Calculated properties

formula  symmetry  case  method  volume [Å^3/atom]  observed
Bi2InS4I  C2/m  +1.5% (001) biaxial strain  DFT (r2SCAN)  28.3  -
SnC8Si3  P3m1  -  GFN1-xTB (tight binding)  9.4  -
ZrCoGe  Pnma  -  DFT (r2SCAN)  15.3  -
Sr2SnH8  C2/m  -2% (001) biaxial strain  DFT (r2SCAN)  14.2  -
MnCo4In5  P4/mmm  -  DFT-PBEsol  15.0  -
MgBePb2P4  I-4  -  hybrid DFT (HSE06)  23.2  -
CuCo2Al3  I4/mmm  -  EAM (force field)  13.2  -
Zr3IrCoNiAl3  P-62m  -  DFT (r2SCAN)  16.2  -
Hg2Zn5S4Se3  R3m  -  DFT (r2SCAN)  22.7  -
InAl3SbAs3  P3m1  +2% (0001) biaxial strain  DFT (r2SCAN)  26.6  -
Ca2Au2Cu3  C2/m  +1.2% uniaxial strain along [001]  DFT (r2SCAN)  18.9  -
MgAuP  P63/mmc  -  PET-OMat-S (machine-learned potential)  18.7  -
NbMoB2  Amm2  -  DFT-PBEsol  10.6  -
Sr3Ta2TiO9  P-3m1  -2.4% uniaxial strain parallel to [11-20]  mBEEF  12.7  -
Cu2Ag3Sn  Cmmm  -  DFT-PBEsol  15.9  -
Si3CGe2  Imm2  at 6 GPa  PET-OMAD-S (machine-learned potential)  15.9  -
C10H8N2  P21/c  -  DFT (LDA)  9.2  volume = 10.67 Å³/atom (100 K, diffraction)
Sc2TiO5  Cmcm  +2.4% (001) biaxial strain  DFT (r2SCAN)  13.0  -
RuPd2NiSi4  Pm  +1% uniaxial strain along [010]  PET-MAD-S 1.6 (machine-learned potential)  13.7  -
Cu4InSn2Sb  I4/mmm  -  hybrid DFT (HSE06)  20.0  -
Pb3Te2Br2  C2/m  +0.75% biaxial strain in the (001) plane  DFT-PBEsol  36.7  -
1T-NbS2  P-3m1  -  rev-vdW-DF2  19.2  -
Nb3Ru4Ni  I4/mmm  -  DFT-PBEsol  14.7  -
CsK2I3  P-3m1  -  DFT (r2SCAN)  49.0  -
Ti2TaMo5  P42/mmc  -  DFT-PBEsol  15.5  -
Mo3WSe8  R3m  -  r2SCAN+D3(BJ)  20.5  -
Ru2Ni3Al3Si2  Amm2  -  HISS  11.8  -
GaAlNSb  Pmc21  -  DFT-PBEsol  18.2  -
Fr4NaAg3S4  C2/m  under 1 GPa  DFT-PBEsol  32.1  -
RbCo3O6  C2/m  -  DFT-PBEsol  13.3  -
SrRuO3  P63mc  at 15 GPa  vdW-DF2  12.6  SrRuO3 (Pnma) at ambient pressure: volume = 12.08 Å³/atom (diffraction)
Mg2SnCdSe4  C2/m  -0.75% biaxial strain in the (010) plane  hybrid DFT (HSE06)  22.6  -